Simulation summary

Li3PbBi3Te7 (No. 146) | HSE06 | calculated minimum vertical gap between the valence and conduction bands 1.53 eV
In2SeS (No. 160) | HSEsol | calculated minimum vertical gap between the valence and conduction bands 1.47 eV | crystal density 5.07 g/cm3 | E_compound − E_competing phases 6 meV atom⁻¹
ZnO2 (No. 205) | HSE06 | calculated minimum vertical gap between the valence and conduction bands 4.64 eV | crystal density 5.55 g/cm3 | E_compound − E_competing phases 255 meV atom⁻¹; vs observed: density 5.5 g/cm³ (298 K)
Ba3ScSbTeS3 (P-3) | HSE06 | calculated minimum vertical gap between the valence and conduction bands 1.40 eV
GaAsS3 (No. 36) | HSE06 | calculated minimum vertical gap between the valence and conduction bands 2.40 eV
Cs2CuSbSe4 (No. 70) | HSE06 | calculated minimum vertical gap between the valence and conduction bands 1.70 eV | calculated E_gap with SO coupling 1.65 eV
Pb3BiAuS5 (No. 160) | HSE06 | calculated minimum vertical gap between the valence and conduction bands 1.14 eV
Li2Ca2GaAlN4 (No. 4) | HSE06 | calculated minimum vertical gap between the valence and conduction bands 4.00 eV | calculated E_gap with SO coupling 3.87 eV
Li2HfTiRh2GeSi (No. 160) | r²SCANh | calculated minimum vertical gap between the valence and conduction bands 2.09 eV | crystal density 8.18 g/cm3 | E_compound − E_competing phases -9 meV atom⁻¹
LaSiN2H (No. 29) | PBEsol | calculated minimum vertical gap between the valence and conduction bands 1.53 eV
CaAl3(NO2)F12 (No. 166) | HSE06 | calculated minimum vertical gap between the valence and conduction bands 5.42 eV
Co3CrO6 (No. 146) | HSE06 | calculated minimum vertical gap between the valence and conduction bands 3.20 eV
Ag2MgGeTe4 (No. 31) | HSE06 | calculated minimum vertical gap between the valence and conduction bands 0.93 eV
ZnGaAlSiAs4 (No. 82) | HSEsol | calculated minimum vertical gap between the valence and conduction bands 1.81 eV | calculated E_gap with SO coupling 1.72 eV | crystal density 4.67 g/cm3 | E_compound − E_competing phases 4 meV atom⁻¹
rutile HfO2 (P42/mnm) | PBEsol | calculated minimum vertical gap between the valence and conduction bands 3.89 eV; vs observed: HfO2 (monoclinic, P21/c): smallest direct gap 5.61 eV (powder, 300 K, diffuse reflectance)
YWMoO6 (No. 149) | HSE06 | calculated minimum vertical gap between the valence and conduction bands 1.93 eV | calculated E_gap with SO coupling 1.79 eV
ZnAlON (Pca21) | r²SCANh | calculated minimum vertical gap between the valence and conduction bands 3.53 eV | crystal density 4.64 g/cm3 | E_compound − E_competing phases 7 meV atom⁻¹
AuAlS2 (No. 122) | r2SCAN | calculated minimum vertical gap between the valence and conduction bands 1.27 eV
Ca9Mg2Si2Te7 (No. 139) | HSE06 | calculated minimum vertical gap between the valence and conduction bands 0.46 eV | crystal density 3.78 g/cm3 | E_compound − E_competing phases 31 meV atom⁻¹
Cs3ReO5 (No. 19) | r²SCAN0 | calculated minimum vertical gap between the valence and conduction bands 5.49 eV | crystal density 4.85 g/cm3 | E_compound − E_competing phases 35 meV atom⁻¹
Tl2PtI6 (No. 14) | HSE06 | calculated minimum vertical gap between the valence and conduction bands 1.42 eV
Be2TeSe (No. 115) | HSE06 | calculated minimum vertical gap between the valence and conduction bands 2.60 eV | crystal density 4.75 g/cm3 | E_compound − E_competing phases 41 meV atom⁻¹
ZnGaGeN3 (No. 4) | HSE06 | calculated minimum vertical gap between the valence and conduction bands 2.92 eV | calculated E_gap with SO coupling 2.92 eV; vs observed: ZnGaGeN3 (alloy, P63mc): band gap 3.03 eV (diffuse reflectance)
CuBe2AlTe4 (No. 82) | r2SCAN | calculated minimum vertical gap between the valence and conduction bands 1.95 eV